DFT results

Crystal; Symmetry; Case; Method; Remark; Result; lab value
Al/Sc-terminated Al3Sc(111) with one Sc atom 4.9 Å below the surface replaced by Pd; -; -; RPBE on rescaled rev-vdW-DF2 geometries; the same calculation in rev-vdW-DF2 missed its lab check on pure metals; substitution energy of Pd for Sc relative to bulk Pd and bulk Sc 1.06 eV; -
gaseous dmbd; -; name: 2,3-dimethyl-1,3-butadiene; binary-encounter-Bethe (BEB) theory on Hartree-Fock orbitals with an ωB97M-V threshold; not checked against measurements; "total electron-impact ionization cross section at 70 eV 14.6 Å²; total electron-impact ionization cross section at 100 eV 14.2 Å²; total electron-impact ionization cross section at 200 eV 11.2 Å²; total electron-impact ionization cross section at 500 eV 6.54 Å²; total electron-impact ionization cross section at 1000 eV 3.96 Å²"; -
dissociation step *SiH3OH → *SiH3 + *OH on the (110) facet of W; -; -; harmonic transition-state theory on r2SCAN+rVV10//rev-vdW-DF2; "the same calculation in rev-vdW-DF2 missed its lab check on barriers; it probably has a faster way to split"; "log10 of the forward rate constant in s⁻¹ at 200 °C 5.6; log10 of the forward rate constant in s⁻¹ at 300 °C 6.8; log10 of the forward rate constant in s⁻¹ at 400 °C 7.6; log10 of the reverse rate constant in s⁻¹ at 300 °C, per site at unit coverages 5.7; log10 γ at 300 °C, γ = reaction probability per gas-surface collision 0.0"; -
H-decorated O vacancy near the interface of amorphous Al2O3 on amorphous SiO2; -; z = 1.2 Å into amorphous Al2O3, with z = 0 at interface 1; HISS; "one site in one model; a nearby site is lower; a lower state of another sort isn't counted; includes a wider rearrangement of the stack; a lower structure may be missing; the passivant doesn't stay bonded at the defect; not checked against measurements"; binding energy of H relative to a free H atom (positive if bound), Fermi level at the VBM of amorphous Al2O3 5.07 eV; -
2×1 reconstruction of Ge(100) with one H at each end of every dimer; -; ordered monolayer of the alkene C14H28 (Ge-H* + R-CH=CH2 → Ge-CH2CH2R*, R = dodecyl), 3.13 × 10¹⁴ molecules/cm², 1 per cell; rev-vdW-DF2; not checked against measurements; "grafting energy per molecule from the vapour onto the ungrafted surface (favourable when negative) -2.32 eV; area-normalized reaction energy with respect to the uncoated substrate and the vapor (negative values favorable) -7.2 eV/nm²"; -
gas-phase reaction BiEt → Bi + Et; -; -; CCSD(T)//PBE0-D3(BJ); not checked against measurements; bond dissociation enthalpy (BDE) at 298 K 149.9 kJ mol⁻¹; -
polar orthorhombic (Pca21) HfO2 with Lu on 12.5% of the cation sites and Ta on 12.5% of the cation sites; -; stress-free, one quasi-random Hf24Lu4Ta4O64 cell; r2SCAN+rVV10; -; "mean Z* of Lu 3.90 e; mean Z* of Hf 5.23 e; mean Z* of Ta 6.21 e; mean Z* of O -2.59 e"; -
cubic CoSi2 (cobalt disilicide); Fm-3m; (100)-oriented surface, outer planes as cut: Co/Si2/Co/Si2 at depths of 0.0/1.3/2.7/4.0 Å; optB88-vdW//rev-vdW-DF2; not checked against measurements; work function 4.28 eV; CoSi2 (Fm-3m): work function = 4.77 eV (photoemission in ultrahigh vacuum)
zincblende Si0.5Ge0.5; -; H at an interstitial site next to O at an interstitial site, an ordered alloy, charge 0, spin 1/2, about Cs symmetry, nucleus: Ge with 4 Si at 2.40 Å, 3.85 Å from the atom with the most spin; PBEsol on HSE06 geometries; "this charge is never the stable one; the isotropic part lacks core polarization"; "isotropic ⁷³Ge hyperfine constant -17.6 MHz; ⁷³Ge axial hyperfine parameter b (defined by A∥ = a + 2b) -2.26 MHz"; -
F on O's site in amorphous In-Ga-Zn oxide (In:Ga:Zn = 1:3:2); -; at an O site originally bonded to Ga at 1.89 Å, Zn at 1.99 Å, Zn at 1.99 Å, Zn at 2.00 Å, Fermi level at the conduction band minimum, against ½F2 and ½O2; DFT (r2SCAN); "a learned potential made the glass; not checked against measurements; one site in one model; the ion has left its site, so it's more like an interstitial near a neutral vacancy; includes a lasting rearrangement of the glass"; E_form, charge state -1 0.88 eV; -
anion-doped polar o-ZrO2 with 6.25% of the anion sites occupied by N and 3.12% of the O sites vacant as charge compensation; -; fully relaxed Zr32O58N4 supercell, single-domain, x_1 along the long axis and x_3 along P, with P referenced to fluorite; DFT (r2SCAN); "not checked against measurements; the polar phase is strongly distorted; a more distorted form of the stress-free polar phase is lower"; "stiffness tensor element c44 73 GPa; stiffness tensor element c55 66 GPa; stiffness tensor element c66 93 GPa"; -
4H-silicon carbide; -; Nb substitutional on Si, Si(k) site, total magnetization 0 μ_B (q = +1) and 1 μ_B (q = 0); DD-r2SCAN; such values missed their lab check; "0 K emission peak width (FWHM) for capture of a CBM electron by the +1 charge state 0.34 eV; emission linewidth at 0 K for hole capture by the 0 charge state 0.37 eV"; -
SiSiSi* → Si2* + Si* on Rh(211); -; -; rev-vdW-DF2; the barrier may be too low, as DFT didn't follow the whole path; "silicon–silicon distance in the transition structure (bond being broken) 3.66 angstrom; ν_imag of the transition state (magnitude, slab frozen) 100 cm⁻¹; net Bader charge on the adsorbate in the activated complex 1.93 e; ΔZPE‡ (forward) -0.01 eV"; -
H adatom on the Mo(321) surface with an initial C areal density of 9.0 nm⁻²; -; 1.11 nm² of surface per periodic cell; rev-vdW-DF2; "this method missed its lab check on clean surfaces; the surface itself rearranges; the search may have missed a lower arrangement of the layer; may include a further rebuilding of the surface"; "E_form (ref. H2(g)) -0.59 eV; adsorption energy difference from the bare surface (positive if weaker) 0.18 eV"; -
hcp Ru(0001) / 7.1 N atoms per nm² / fcc Rh(111) junction; -; listed bottom to top, strain ≤ 0.3%, close-packed rows parallel; RPBE; "the same calculation in r2SCAN missed its lab check; an idealized interface"; work of separation for the easiest cleavage plane 2.05 J m-2; -
hexagonal YMgIn; P-62m; relaxed using the r2SCAN functional; hybrid DFT (HSE06); -; "ρλ along the a axis at constant λ 136 ×10⁻¹⁶ Ω m²; product of bulk resistivity and electron mean free path for current along c, with constant mean free path 49.9 ×10⁻¹⁶ Ω m²; ρ×λ figure of merit (constant mean free path, from the isotropic average of the conductivity tensor) 86.3 ×10⁻¹⁶ Ω m²"; -
polar orthorhombic (Pca21) HfO2 with Y on 6.25% of the cation sites and compensating vacancies on 1.56% of the O sites; -; stress-free, one quasi-random Hf30Y2O63 cell, uniform polarization reversal with oxygen crossing the cation planes, through Pbcm; DFT (LDA); not checked against measurements; "polarization switching barrier 162.3 meV per formula unit; E_reversed − E_initial (dopants fixed in place) 2.8 meV per formula unit; spontaneous polarization P_s (half the switched charge along c) 67.0 μC/cm2"; -
MoF4 on Si-terminated Mo5Si3(110); -; -; rev-vdW-DF2; -; "shortest bond between an Mo atom of the adsorbate and an Mo atom of the surface 2.39 angstrom; smallest bond length between Mo of the adsorbate and Si of the surface 2.70 angstrom; smallest bond length between F of the adsorbate and Si of the surface 1.73 angstrom; smallest bond length between F of the adsorbate and Mo of the surface 2.16 angstrom; longest Mo-F bond length in the adsorbate 2.26 angstrom"; -
orthorhombic ZrSi2 (zirconium disilicide); Cmcm; 0.2 atomic percent excess zirconium; PBEsol + transition-state theory with r2SCAN vibrations; "the same calculation in r2SCAN missed its lab check on diffusion in compounds; a lower path may exist"; "activation energy for net-transport (not tracer) diffusion of Si along the b axis at 300 °C 1.82 eV; log10 D_Si (cm²/s) at 100 °C, ∥ b, net transport, not tracer -26.6; log10 D_Si (cm²/s) at 300 °C, ∥ b, net transport, not tracer -18.0; log10 D_Si (cm²/s) at 400 °C, ∥ b, net transport, not tracer -15.6"; -
the aqueous cleavage of the Si-N bond of Si(NH2)2F-NHSiH3 (a cluster model of silicon nitride) by HF2⁻ with NH4⁺; -; 3 further explicit waters, etchant at 1 mol/L, its parts already together, associative path; r2SCAN-D4/SMD//B3LYP-D4; this method missed its lab check; "Gibbs energy change ΔG for forming the prereaction complex from the separated reactants at 25 °C 16.4 kJ mol⁻¹; G(TS1) − G(separated reactants) for Si–F formation at 25 °C 29.3 kJ mol⁻¹; free energy of intermediate 1 (adduct) at 25 °C with respect to the separated reactants -32.9 kJ mol⁻¹; Gibbs free energy of the second transition state (H transfer) relative to the separated reactants at 25 °C -24.4 kJ mol⁻¹; G_rel of intermediate 2 (adduct, 25 °C, reference: reactants at infinite separation) -27.9 kJ mol⁻¹; relative Gibbs energy of the third transition state (Si-F bond formation, 25 °C, separated reactants = 0) -17.2 kJ mol⁻¹"; -
β-Si3N4(0001) (NH2: 6.0 nm⁻², NH: 6.0 nm⁻²); -; "band of the antisymmetric C-H stretch of CH3 bonded to N (the lower in wavenumber of 2 such; 2 modes per cell) at the reacting site after the step N-H* + Hf(NEtMe)4 → N-Hf(NEtMe)3* + HNEtMe, cell covering 1.5 square nanometres"; r2SCAN+rVV10; "not checked against measurements; the product may have lower forms"; IR intensity per cell with the field normal to the surface 36 km/mol; -
low-density a-InGaZnO4 model with ρ = 5.53 g·cm⁻³; -; "O atom (bonded to 3 Ga; 1.74 Å from the defect) at interstitial H (charge -1; as a hydroxyl; nearest metals Ga at 2.4 Å, In at 2.6 Å, In at 2.7 Å, Ga at 2.7 Å and Ga at 2.9 Å)"; DFT (r2SCAN); "not checked against measurements; a learned potential made the glass; metals trap two of the electrons, and in HSE06 such forms are almost never as stable as charge +1; without the cell's charged background, about 0.2 eV higher per unit of positive charge; with the core hole its sign may differ"; "initial-state chemical shift of the O 1s binding energy from its mean in the defect-free film 0.23 eV; initial-state O 1s core-level binding energy shift relative to the same atom in the defect-free structure -0.17 eV"; -
gaseous BrNO⁺; -; doublet, cation of: nitrosyl bromide; ωB97X-D3(BJ); -; "internuclear separation R(N–O) 1.071 angstrom; internuclear separation R(N–Br) 2.667 angstrom; angle between the N–Br and N–O bonds 115 degrees"; -
amorphous In-Ga oxide (In:Ga = 1:1); -; "O vacancy (charge +1; the missing O was bonded to 2 In and 1 Ga; nearest metals In at 2.1 Å, In at 2.3 Å, Ga at 3.3 Å, In at 3.4 Å and In at 3.6 Å)"; HSE06 on r2SCAN geometries; "not checked against measurements; a learned potential made the glass; it may ionize in a larger cell; this form is never the stable one in HSE06"; "In, Ga and H hyperfine-induced ESR width (SD of the full spectrum about its centre) 522.0 mT; root-mean-square width of the entire electron spin resonance spectrum arising from indium, gallium and hydrogen hyperfine interactions (neglecting the nucleus that broadens it most) 58.6 mT; fractional spin participation ratio in a supercell of approximately 180 atoms 0.031"; -